DFT results

Experiment gives TiGe2 (Fddd) a volume of 15.97 Å³/atom (diffraction). Calculations on C54 TiGe2 with PET-MAD-S 1.6 (machine-learned potential) yield an atomic volume of 16 A^3/atom.

Calculations on In4Ga2As5Sb in P3m1 with DFT (r2SCAN) (remark: doubtful: it includes the strain energy of another functional's geometry) yield a ΔEf of -0.4 eV/atom.